First-principles data

crystal; symmetry; system; expt.; method; result
rhombohedral InGa₄N₃As₂; R3m; -; -; PET-OMAD-S (machine-learned potential); elastic modulus C44 39.79 GPa
rhombohedral ordered ZnS₀.₅Te₀.₅; R3m; -; -; Stillinger-Weber (force field); "elastic modulus C44 28.07 GPa; VRH Poisson's ratio 0.330; polycrystalline longitudinal sound velocity 5.379 km/s; transverse wave speed cT in a polycrystalline solid 2.710 km/s; Debye temperature ΘD from the average sound velocity 312.4 K"
CsCl-type ZnY; -; -; C44 = 47.3 GPa (single crystal, single-crystal measurement), Debye temperature = 307 K (from the elastic constants, on a single crystal); PBE; "elastic modulus C44 43.55 GPa; VRH Poisson's ratio 0.269; polycrystalline longitudinal sound velocity 4.331 km/s; transverse wave speed cT in a polycrystalline solid 2.435 km/s; Debye temperature ΘD from the average sound velocity 284.0 K"
tetragonal CsYSn₂O₆; P4/mmm; -; -; PET-OMat-S (machine-learned potential); "elastic modulus C44 74.16 GPa; VRH Poisson's ratio 0.253; polycrystalline longitudinal sound velocity 6.119 km/s; transverse wave speed cT in a polycrystalline solid 3.518 km/s; Debye temperature ΘD from the average sound velocity 482.1 K"
trigonal MoWCrN₃; P3m1; -; -; MACE-MPA-0 (machine-learned potential); "elastic modulus C44 150.6 GPa; VRH Poisson's ratio 0.309; polycrystalline longitudinal sound velocity 7.470 km/s; transverse wave speed cT in a polycrystalline solid 3.930 km/s; Debye temperature ΘD from the average sound velocity 616.6 K"
tetragonal Zr₂CO; P4/mmm; -; -; MACE-MPA-0 (machine-learned potential); "elastic modulus C44 93.11 GPa; VRH Poisson's ratio 0.301; polycrystalline longitudinal sound velocity 7.645 km/s; transverse wave speed cT in a polycrystalline solid 4.075 km/s; Debye temperature ΘD from the average sound velocity 582.9 K"
tetragonal Ca₄BiAs; I4mm; -; -; MACE-MPA-0 (machine-learned potential); "elastic modulus C44 22.30 GPa; VRH Poisson's ratio 0.200; polycrystalline longitudinal sound velocity 4.011 km/s; transverse wave speed cT in a polycrystalline solid 2.458 km/s; Debye temperature ΘD from the average sound velocity 257.8 K"
Ag3Bi2PSe6; P-3m1; -; -; PET-MAD-S 1.6 (machine-learned potential); "elastic modulus C44 20.52 GPa; VRH Poisson's ratio 0.342; polycrystalline longitudinal sound velocity 3.487 km/s; transverse wave speed cT in a polycrystalline solid 1.707 km/s; Debye temperature ΘD from the average sound velocity 200.0 K"
Sn3N4; P31c; -; -; PET-OMat-S+D3(BJ) (machine-learned potential); elastic modulus C44 40.30 GPa
rhombohedral ordered Cd₀.₅Zn₀.₅S₀.₅Se₀.₅; R3m; -; -; Stillinger-Weber (force field); elastic modulus C44 34.42 GPa
cubic CaMgGe; F-43m; -; -; vdW-DF-cx; "elastic modulus C44 22.39 GPa; VRH Poisson's ratio 0.222; polycrystalline longitudinal sound velocity 5.198 km/s; transverse wave speed cT in a polycrystalline solid 3.107 km/s; Debye temperature ΘD from the average sound velocity 346.7 K"
KLi6Sc; R-3m; -; -; PET-OMat-S (machine-learned potential); "elastic modulus C44 7.04 GPa; VRH Poisson's ratio 0.308; polycrystalline longitudinal sound velocity 4.061 km/s; transverse wave speed cT in a polycrystalline solid 2.139 km/s; Debye temperature ΘD from the average sound velocity 235.4 K"
CdHgSeTe; P3m1; -; -; PET-OMat-S (machine-learned potential); "elastic modulus C44 11.91 GPa; VRH Poisson's ratio 0.334; polycrystalline longitudinal sound velocity 2.936 km/s; transverse wave speed cT in a polycrystalline solid 1.468 km/s; Debye temperature ΘD from the average sound velocity 152.2 K"
rhombohedral KNbO3; R3m; -; -; PET-OMAD-S (machine-learned potential); "elastic modulus C44 33.06 GPa; VRH Poisson's ratio 0.344; polycrystalline longitudinal sound velocity 6.233 km/s; transverse wave speed cT in a polycrystalline solid 3.042 km/s; Debye temperature ΘD from the average sound velocity 434.2 K"
rhombohedral ordered In₀.₅Al₀.₅Bi; R3m; constrained to the InAlSb₂ lattice; -; PET-MAD-S 1.6 (machine-learned potential); "elastic modulus C44 17.69 GPa; VRH Poisson's ratio 0.349; polycrystalline longitudinal sound velocity 3.444 km/s; transverse wave speed cT in a polycrystalline solid 1.659 km/s; Debye temperature ΘD from the average sound velocity 174.6 K"
hexagonal Ca₃Ag₃PSb₂; P-6; -; -; PET-OMat-S (machine-learned potential); "elastic modulus C44 32.94 GPa; VRH Poisson's ratio 0.268; polycrystalline longitudinal sound velocity 4.061 km/s; transverse wave speed cT in a polycrystalline solid 2.287 km/s; Debye temperature ΘD from the average sound velocity 264.3 K"
In5P2As2Sb; R3m; -; -; SevenNet-0 (machine-learned potential); "elastic modulus C44 13.44 GPa; VRH Poisson's ratio 0.334; Vickers hardness (empirical model) 2.366 GPa; polycrystalline longitudinal sound velocity 3.510 km/s; transverse wave speed cT in a polycrystalline solid 1.753 km/s; Debye temperature ΘD from the average sound velocity 189.4 K"
Lu2GaBiO6; P-6m2; -; -; MACE-MPA-0+D3(BJ) (machine-learned potential); "elastic modulus C44 52.32 GPa; VRH Poisson's ratio 0.365; polycrystalline longitudinal sound velocity 4.999 km/s; transverse wave speed cT in a polycrystalline solid 2.307 km/s; Debye temperature ΘD from the average sound velocity 322.0 K"
tetragonal AlNb; P4/mmm; -; -; PBE; elastic modulus C44 103.6 GPa
tetragonal ordered AlSb₀.₆As₀.₄; I-4m2; -; -; PET-MAD-S 1.6 (machine-learned potential); "elastic modulus C44 43.61 GPa; VRH Poisson's ratio 0.256; Vickers hardness (empirical model) 5.001 GPa; polycrystalline longitudinal sound velocity 5.003 km/s; transverse wave speed cT in a polycrystalline solid 2.866 km/s; Debye temperature ΘD from the average sound velocity 316.9 K"
tetragonal Mn₃Zn₂Tl; P4/mmm; -; -; PET-OMat-S (machine-learned potential); elastic modulus C44 49.54 GPa
trigonal Zn₃SSeTe; P3m1; -; -; Stillinger-Weber (force field); "elastic modulus C44 29.61 GPa; VRH Poisson's ratio 0.324; polycrystalline longitudinal sound velocity 5.269 km/s; transverse wave speed cT in a polycrystalline solid 2.691 km/s; Debye temperature ΘD from the average sound velocity 311.6 K"
silver perrhenate scheelite; -; -; -; SevenNet-l3i5 (machine-learned potential); "elastic modulus C44 2.98 GPa; VRH Poisson's ratio 0.425; polycrystalline longitudinal sound velocity 2.163 km/s; transverse wave speed cT in a polycrystalline solid 0.780 km/s; Debye temperature ΘD from the average sound velocity 106.5 K"
rhombohedral PbMgSeTe; R3m; -; -; MACE-MPA-0 (machine-learned potential); "elastic modulus C44 26.63 GPa; VRH Poisson's ratio 0.284; polycrystalline longitudinal sound velocity 3.309 km/s; transverse wave speed cT in a polycrystalline solid 1.818 km/s; Debye temperature ΘD from the average sound velocity 198.1 K"